Computed values

We ran PET-OMat-S (machine-learned potential) on PbSnSTe (P4/mmm) and found that its c44 is 11.21 GPa, its Voigt-Reuss-Hill Poisson ratio ν_VRH is 0.295, its aggregate compressional wave velocity VP is 3.363 km s⁻¹, its polycrystalline transverse sound velocity is 1.814 km s⁻¹ and its elastic Debye temperature θD is 193.3 K.
When titania-II (Pbcn) (uniaxial strain ε = +1% along [010]) is calculated with GFN1-xTB (tight binding), the volume per atom is 9.2 Å3/atom. Experimentally, unstrained TiO2 (P42/mnm) has a volume of 10.41 Å³/atom (diffraction).
We ran BLYP on HfZrO4 (P-4m2) and found that its volume per atom is 11.9 Å3/atom.
When RbTl2Bi (Fm-3m) (same cell size and shape as KTl2Bi) is calculated with GGA-PBE, the mean nearest-neighbour distance is 3.530 Å and the average of the 8 shortest interatomic distances from the Rb site is 3.530 Å.
We ran MACE-MPA-0 (machine-learned potential) on FeCo3 (Cmmm) (uniaxial strain ε = +2.25% along [001]) and found that its volume per atom is 11.3 Å3/atom.
When Sc2InN3 (Immm) is calculated with GGA-PBE, the B0 is 184 GPa.
When Ca2TiSiO6 (P4/mmm) is calculated with GGA-PBE, the E_f is -2.97 eV/atom.
When LiScS2 (R-3m) (ε_biax = -1% in the (0001) plane) is calculated with r²SCAN, the volume per atom is 17.7 Å3/atom.